Simulation summary

## trigonal Bi₂TeSe₂ (space group P3̄m1)
r2SCAN meta-GGA results
bulk modulus: 23 GPa

## Tl2PbScIn3S8 (space group C2/m)
r2SCAN meta-GGA results
density: 5.69 g/cm³
cohesive energy: 3.70 eV/atom
states at Fermi level: 0.016 per eV per atom

## orthorhombic IrSrO₃(130) slab (space group Cmcm)
r2SCAN meta-GGA results
work function: 3.33 eV
experimental value: IrSrO3 (orthorhombic perovskite, Pnma): work function = 5.3 eV (film, XPS secondary electron cut-off)

## tetragonal Zn₂P₂S(112) slab (space group I4̄m2)
r2SCAN meta-GGA results
surface energy: 0.61 J/m²